Simulation summary

crystal & space group & system & functional & remark & result & experimental value \\
\hline
CsRbNa$_{2}$Zn$_{2}$S$_{4}$ & C2 & - & DFT-r2SCAN & - & harmonic mean of the directional hole effective masses 0.909 m₀; ΔH$_{mix}$ relative to CsNaZnS$_{2}$ (C2/c) and RbNaZnS$_{2}$ (C2/c) 2.834 meV/atom & - \\
YbAgGe & P-62m & - & DFT-HSE06 & - & volume per atom 22 A^3/atom & volume 19.81 Å³/atom (diffraction) \\
Y$_{6}$AsSb$_{5}$ (010) & C2/m & film thickness 6.4 Å & DFT-r2SCAN & - & work function 4.1 eV & - \\
Ti$_{4}$SnPN$_{2}$ & P-6m2 & - & DFT-PBEsol & - & E$_{form}$ -1.4 eV/atom & - \\
Cs$_{2}$TaSI$_{5}$ & I4mm & substitutional bromine impurity at the sulfur site (BrS), site fraction 1/4 & rev-vdW-DF2 & doubtful: the moment doesn't fit the electron count, so bands are partly filled on this k-mesh & net magnetic moment of the simulation cell (spin only) 0.838 μ_B; highest spin magnetic moment among all atomic sites 0.536 μ_B & - \\
NbW7 & P4/mmm & Cr substituting for Nb, 1 in 4 & DFT-HSE06 & - & substitution energy 1.8 eV & - \\
Ca$_{2}$ZnGa$_{4}$Al$_{3}$ & P-4m2 & neutral native gallium interstitial ($\mathrm{Ga_{i}}$), 30-atom cell, chemical potentials of the pure elements & PET-OMat-S (machine-learned potential) & - & ΔE$_{f}$ 2.0 eV & - \\
FeGeOSe & Pca2$_{1}$ & ultrathin sheet, 1 layer thick & rVV10 & not the ground state & E$_{form}$ -0.5 eV/atom & - \\
TaNb$_{4}$VN$_{6}$ & R3 & substitutional titanium impurity at the vanadium site ($\mathrm{Ti_{V}}$), site fraction 1/4 & DFT-r2SCAN & - & substitution energy -1.4 eV & - \\
Y3Ni2Si2 & Immm & (100) surface, 8.0 Å film & r2SCAN+rVV10 & - & work function 3.6 eV & - \\
MgTiO$_{3}$ (010) & P-1 & film thickness 9.7 Å & DFT-HSE06 & - & average nearest-neighbor distance 1.833 angstrom; distance between the top and bottom atomic planes of the slab 8.786 angstrom; shortest interatomic contact 1.707 angstrom & - \\
Ag$_{7}$InSn$_{2}$ & C2/m & - & WC & - & density of states N(E) averaged over approximately E$_{F}$ ± 0.4 eV 0.306 states/eV per atom & - \\
In3PAs2 & Imm2 & - & PET-MAD-S 1.6 (machine-learned potential) & - & E$_{form}$ -0.4 eV/atom & - \\
HfZr3Ti4N8 & R3m & V substituting for Ti (site 3 of 4), 8.33% V & DFT-PBEsol & - & density of states N(E) averaged over approximately E$_{F}$ ± 0.4 eV 0.383 states/eV per atom & - \\
Pt$_{2}$Cu$_{5}$ (001) & C2/c & film thickness 10.2 Å & DFT-HSE06 & doubtful: it includes the strain energy of another functional's geometry & surface energy γ 1.8 J/m^2 & - \\
Pd$_{3}$Sn (100) & I4/mmm & film thickness 4.1 Å & DFT-HSE06 & - & work function 4.7 eV & - \\
In$_{3}$Sn (111) & Pm-3m & film thickness 8.1 Å & DFT-r2SCAN & - & surface energy γ 0.3 J/m^2 & - \\
NaLiY$_{2}$F$_{8}$ & Cmcm & neutral native lithium interstitial ($\mathrm{Li_{i}}$), simulation box of 24 atoms & DFT-PBEsol & - & highest spin magnetic moment among all atomic sites 0.063 μ_B & - \\
V3C & Pnma & (100) surface, 8.2 Å film & DFT (LDA) & - & work function 3.9 eV & - \\
TiMn$_{2}$S$_{6}$ & P-3m1 & neutral titanium on the manganese site (TiMn), 36-atom cell, chemical potentials of the pure elements & N12 & doubtful: it includes the strain energy of another functional's geometry & ΔE$_{f}$ -2.1 eV & - \\
BP & P42/mnm & - & DFT-PBEsol & - & E$_{form}$ -0.3 eV/atom & BP (phase not stated): formation enthalpy -27.6 kcal/mol (298 K, crystalline, fluorine bomb calorimetry) \\
BaCa$_{2}$Mg & P4mm & - & r2SCAN+SOC & - & density of states N(E) averaged over approximately E$_{F}$ ± 0.2 eV 1.075 states/eV per atom; average Fermi velocity 2.733 10⁵ m/s & - \\
Hf$_{2}$CN (110) & P4/nmm & film thickness 6.8 Å & AM05 & - & calculated energy gap 0.0 eV & - \\
α-UO$_{3}$ & P-3m1 & neutral helium in an interstitial position ($\mathrm{He_{i}}$), simulation box of 36 atoms & DFT-PBEsol & - & calculated largest energy gap near the Fermi level 1.764 eV; calculated occupied-unoccupied gap 1.764 eV & UO3 (P-3m1): band gap 2.26 eV (film, UV-vis spectroscopy) \\
scheelite-type YVO$_{4}$ & - & substitutional cadmium impurity at the vanadium site ($\mathrm{Cd_{V}}$), site fraction 1/4 & DFT-HSE06 & - & calculated largest energy gap near the Fermi level 1.543 eV; calculated occupied-unoccupied gap 0.140 eV; net magnetic moment of the simulation cell (spin only) 1.002 μ_B; highest spin magnetic moment among all atomic sites 0.663 μ_B & undoped YVO4 (I41/amd): optical gap 4.0 eV (absorption edge, approximate) \\
Y$_{2}$TeSe (11-20) & P6$_{3}$/mmc & film thickness 8.2 Å & DFT-HSE06 & - & calculated energy gap 0.0 eV & - \\
Nb$_{2}$W$_{2}$Mo$_{3}$C$_{7}$ & P3m1 & substitutional phosphorus impurity at the carbon site (PC) (site 1 of 7), doped with 14.3% phosphorus & r2SCAN+SOC & - & density of states N(E) averaged over approximately E$_{F}$ ± 0.4 eV 0.321 states/eV per atom & - \\
Sn$_{4}$BiTe$_{5}$ & R-3m & - & DFT-r2SCAN & - & density of states N(E) averaged over approximately E$_{F}$ ± 0.4 eV 0.442 states/eV per atom & - \\
MnBiAsO5 & P-1 & Al substituting for Mn, 1 in 4 & DFT-HSE06 & doubtful & calculated largest energy gap near the Fermi level 2.579 eV; net magnetic moment of the simulation cell (spin only) 4.003 μ_B & - \\
ScSeCl & Pmmn & ultrathin sheet, 1 layer thick & rVV10 & - & harmonic mean of the directional hole effective masses 0.349 m₀ & - \\
Y$_{2}$SiSe & P4/mmm & - & DFT-HSE06 & - & density of states N(E) averaged over approximately E$_{F}$ ± 0.4 eV 0.173 states/eV per atom & - \\
BaPdAs & P-6m2 & (11-20) surface, 6.5 Å film & r2SCAN+SOC & - & density of states N(E) averaged over approximately E$_{F}$ ± 0.2 eV 1.004 states/eV per atom & - \\